Computed values

According to LDA (VWN), CdZnTe2 (P-4m2, tetragonal) has a computed VBM–CBM gap of 0.48 eV.
At the DFT (r2SCAN) level, RuSi2 (Fm-3m) (on the lattice of NiSi2) shows a computed VBM–CBM gap of 0.00 eV.
According to DFT (r2SCAN), LaAl6 (Pm-3m, cubic) has a computed VBM–CBM gap of 0.00 eV.
According to DFT (r2SCAN), Nb3VC2 (P3m1, trigonal) (applied [0001]–[11-20] shear of +3.6%) has a computed VBM–CBM gap of 0.00 eV.
According to r²SCAN+D3(BJ), Bi2O2Se (I4/mmm) (at 1.5 GPa) has a computed VBM–CBM gap of 0.80 eV.
At the DFT (LDA) level, BeGeBi2 (R3m, rhombohedral) shows a computed VBM–CBM gap of 0.00 eV.
According to PBE+D3(BJ), zinc-blende ZnS has a computed VBM–CBM gap of 2.37 eV. In experiments on ZnS (F-43m), the band gap is 3.6 eV (β, 0 K).
According to DFT-PBE, PtCuAl (P3m1, trigonal) has a computed VBM–CBM gap of 0.00 eV.
According to DFT (LDA), SnPtS3Se (P3m1, trigonal) (-0.8% (0001) biaxial strain) has a computed VBM–CBM gap of 0.48 eV.
At the DFT (r2SCAN) level, a sheet of ScCl3 shows a computed VBM–CBM gap of 4.41 eV.
At the DFT-PBE level, Hg4Sn2S5Te (P3m1, trigonal) (under 1 GPa pressure) shows a computed VBM–CBM gap of 0.00 eV.
At the GW (G0W0@PBE) level, rock-salt NaF (Fm-3m) (+1% uniaxial strain along [110]) shows a computed VBM–CBM gap of 10.32 eV. Experiment gives unstrained NaF (NaCl structure, Fm-3m) a band gap of 11.6 eV.
According to DFT-PBEsol, Ag2Li3F5 (I4/mmm, tetragonal) (under 1.5 GPa pressure) has a computed VBM–CBM gap of 0.00 eV.
According to GW (G0W0@PBEsol), In3AlN4 (P3m1) has a computed VBM–CBM gap of 0.62 eV.
According to HSE06@PBE, La2TeO6 (R-3) has a computed VBM–CBM gap of 5.60 eV. In experiments on La2TeO6 (P212121), the band gap is 4.3 eV (powder, diffuse reflectance).
At the DFT (LDA) level, Cs2BrI (P4/mmm, tetragonal) shows a computed VBM–CBM gap of 3.31 eV.
At the GW (G0W0@PBE) level, MgCdTe2 (P3m1) (at 8 GPa) shows a computed VBM–CBM gap of 2.82 eV.
According to DFT-PBE, a nanosheet of Zr2S3Se has a computed VBM–CBM gap of 0.83 eV.
At the hybrid DFT (HSE06) level, TaWCN (Pmm2, orthorhombic) (lattice fixed to that of TaNbCN) shows a computed VBM–CBM gap of 0.00 eV.
According to DFT (LDA), CaMgCo2Al8 (Cmmm, orthorhombic) (+2% (001) biaxial strain) has a computed VBM–CBM gap of 0.00 eV.
At the HSE06@PBE level, W2S3Te (P3m1, trigonal) shows a computed VBM–CBM gap of 1.04 eV.
According to PBE0, Ta2O5 (tantalum pentoxide) (Pbam, orthorhombic) has a computed VBM–CBM gap of 5.21 eV. Experiment gives Ta2O5 (phase not stated) a band gap of 4.0 eV (approximate).
At the HSE06@PBE level, CdZn3S4 (P3m1, trigonal) (uniaxial [1-100] strain of -2.4%) shows a computed VBM–CBM gap of 2.60 eV. Measurements on Cd0.25Zn0.75S (alloy, P63mc) find a band gap of 3.2 eV (film, optical absorption).
According to hybrid DFT (HSE06), beta-molybdenum disilicide has a computed VBM–CBM gap of 0.56 eV.